DFT results

SiO2 [#9], -3.6% uniaxial strain along [010], other dimensions held
functional: HSE06@PBE
theoretical Eg (direct): 7.616 eV
measured: unstrained SiO2 (P42/mnm): optical gap = 8.75 eV (single crystal, 290 K, optical absorption threshold)

platinum nickel germanide (PtNi3Ge4) [#6], -1% biaxial strain in the (100) plane
functional: PW91
theoretical energy gap: 0.0 eV

cadmium cobalt oxide (CdCoO2) [#115]
functional: DFT (LDA)
remark: not the ground state
net magnetic moment μ: 0.8 μB per atom

titanium nitride (TiN), -0.75% biaxial strain in the (001) plane
functional: GFN1-xTB (tight binding)
mean atomic volume: 9 Å^3/atom
measured: unstrained TiN (Fm-3m): volume = 9.51 Å³/atom (diffraction)